First-principles data

SnSi4C5 in R3m, In substituting for Si (site 3 of 4), 1 in 16 by DFT (PBEsol) => lattice parameter along the a axis 3.192 Å, length of lattice vector c 39.59 Å, mean dopant–neighbour distance over the 4 closest atoms 2.131 Å, lattice volume change on a per-atom basis 2.262 %
cubic NaTl in Pm-3m by DFT (PBE) => lattice parameter along the a axis 3.847 Å, ρ_calc 6.633 g/cm^3, average nearest-neighbor distance 3.331 Å, min. internuclear distance 3.331 Å
orthorhombic Li2Si2O5 in Ccc2, Cd_{Li}, Cd doping level: 12.5% by DFT (PBEsol) => lattice parameter along the a axis 5.877 Å, b-axis length 14.86 Å, length of lattice vector c 4.871 Å, mean dopant–neighbour distance over the 4 closest atoms 2.371 Å, lattice volume change on a per-atom basis 3.562 %
C15 Laves phase CeIr2 by DFT (PBE) => lattice parameter along the a axis 7.622 Å [experimental value: a = 7.581 Å (single crystal, single-crystal X-ray diffraction)]
cubic LiZnP in F-43m, Pb_{Li}, 1 of 16 replaced by DFT (r2SCAN) => lattice parameter along the a axis 5.781 Å, mean dopant–neighbour distance over the 4 closest atoms 2.728 Å, lattice volume change on a per-atom basis 4.164 %
tetragonal TiNb2CN2 in I4mm, O_{N} (next to 5 Nb and 1 Ti), O doping level: 10% by DFT (PBE) => lattice parameter along the a axis 3.120 Å, length of lattice vector c 13.15 Å, mean dopant–neighbour distance over the 6 closest atoms 2.340 Å, lattice volume change on a per-atom basis 0.517 %
MgCu2ZrC2 in P4/mmm, N substituting for C, 12.5% N by DFT (PBE) => lattice parameter along the a axis 4.611 Å, length of lattice vector c 3.787 Å, mean dopant–neighbour distance over the 2 closest atoms 1.908 Å, lattice volume change on a per-atom basis -0.774 %
orthorhombic ZnSnN2 in Pca21 by DFT (PBE) => lattice parameter along the a axis 5.900 Å, b-axis length 6.870 Å, length of lattice vector c 5.552 Å, ρ_calc 6.260 g/cm^3, average nearest-neighbor distance 2.049 Å, min. internuclear distance 2.020 Å
tetragonal InGaN2 in P-4m2, Eu_{In}, doped with 25% europium, biaxially strained by -0.5% in the ordered crystal's own (001) plane by DFT (PBEsol) => lattice parameter along the a axis 3.320 Å, length of lattice vector c 4.928 Å, mean dopant–neighbour distance over the 4 closest atoms 2.222 Å, lattice volume change on a per-atom basis 2.446 %
trigonal HfTiSSe3 in P3m1, Cl_{Se} (site 3 of 3), 1 of 12 replaced by PBE+D3(BJ) => lattice parameter along the a axis 3.575 Å, length of lattice vector c 11.82 Å, mean dopant–neighbour distance over the 3 closest atoms 2.559 Å, lattice volume change on a per-atom basis 0.181 %
monoclinic ScInSi2O7 in C2, Cd_{In}, 1 of 4 replaced by DFT (r2SCAN) => lattice parameter along the a axis 6.600 Å, b-axis length 8.606 Å, length of lattice vector c 4.711 Å, mean dopant–neighbour distance over the 6 closest atoms 2.317 Å, lattice volume change on a per-atom basis 0.797 %
rhombohedral PbFe2SnO6 in R3, Bi_{Pb}, 1 of 4 replaced by DFT (PBEsol) => lattice parameter along the a axis 5.394 Å, length of lattice vector c 14.07 Å, mean dopant–neighbour distance over the 6 closest atoms 2.379 Å, lattice volume change on a per-atom basis 0.076 %
trigonal Al2CS in P3m1 by DFT (PBEsol) => lattice parameter along the a axis 3.436 Å, length of lattice vector c 6.029 Å
hexagonal In2ScAlO6 in P-6m2, F_{O} (next to 1 Al), 1 of 18 replaced by DFT (PBEsol) => lattice parameter along the a axis 3.378 Å, length of lattice vector c 12.23 Å, mean distance between the dopant and the closest atom 1.907 Å, lattice volume change on a per-atom basis 1.713 %
orthorhombic TiIrSi2 in Pmn21 by DFT (PBEsol) => lattice parameter along the a axis 3.921 Å, b-axis length 5.637 Å, length of lattice vector c 5.013 Å, ρ_calc 8.878 g/cm^3, average nearest-neighbor distance 2.496 Å, min. internuclear distance 2.452 Å
monoclinic Ti6GaAl5 in C2/m by DFT (PBEsol) => lattice parameter along the a axis 7.901 Å, b-axis length 8.036 Å, length of lattice vector c 6.237 Å, ρ_calc 4.347 g/cm^3, average nearest-neighbor distance 2.787 Å, β (conventional cell) 108.4 degrees
monoclinic InCu3O2 in P2 by DFT (PBE) => lattice parameter along the a axis 4.650 Å, b-axis length 4.396 Å, length of lattice vector c 9.686 Å, ρ_calc 5.778 g/cm^3, average nearest-neighbor distance 1.942 Å, β (conventional cell) 101.6 degrees
rhombohedral GeSb2Te4 in R3m by rev-vdW-DF2 => lattice parameter along the a axis 4.282 Å, length of lattice vector c 41.21 Å
4H-SnS2 in P63mc, P_{S} (site 2 of 2), 1 of 16 replaced by PBE+D3(BJ) => lattice parameter along the a axis 3.692 Å, length of lattice vector c 11.27 Å, mean dopant–neighbour distance over the 3 closest atoms 2.581 Å, lattice volume change on a per-atom basis -1.488 %
orthorhombic NiSb2 in Pnnm, Bi_{Sb}, 1 of 16 replaced by DFT (PBE) => lattice parameter along the a axis 5.244 Å, b-axis length 6.398 Å, length of lattice vector c 3.894 Å, mean dopant–neighbour distance over the 4 closest atoms 2.751 Å, lattice volume change on a per-atom basis 0.843 %
trigonal SiGe in P3m1 by DFT (PBEsol) => lattice parameter along the a axis 3.913 Å, length of lattice vector c 12.92 Å
monoclinic TiS3 in P21/m, Cl_{S} (site 3 of 3), +0.75% equibiaxial strain parallel to (001), Cl doping level 8.33% by PBE+D3(BJ) => lattice parameter along the a axis 4.934 Å, b-axis length 3.400 Å, length of lattice vector c 8.588 Å, mean distance between the dopant and the closest atom 2.533 Å, lattice volume change on a per-atom basis -0.526 %
Lu2NbVO8 in I-4, Ti substituting for Lu (site 2 of 2), 1 in 4 by DFT (PBEsol) => lattice parameter along the a axis 4.954 Å, length of lattice vector c 10.78 Å, mean dopant–neighbour distance over the 8 closest atoms 2.179 Å, lattice volume change on a per-atom basis -4.085 %
perovskite BaZrS3, Cl_{S} (4-fold site), Cl doping level: 8.33% by DFT (PBEsol) => lattice parameter along the a axis 7.055 Å, b-axis length 9.953 Å, length of lattice vector c 6.941 Å, mean dopant–neighbour distance over the 2 closest atoms 2.638 Å, lattice volume change on a per-atom basis 0.106 %